RPA predicts that A15 Nb3Sn (space group Pm-3n) (on the r2SCAN structure) (remark: from white Sn) has a formation energy from the elements of -0.3 eV atom⁻¹. Experiment gives NbSn0.3333 (alloy, Pm-3n) a formation enthalpy of -21.59 kJ/mol (298 K, Knudsen effusion mass spectrometry at high temperature).
SCAN gives MAX-phase Ti₂GaN a volume of 13 Å3/atom.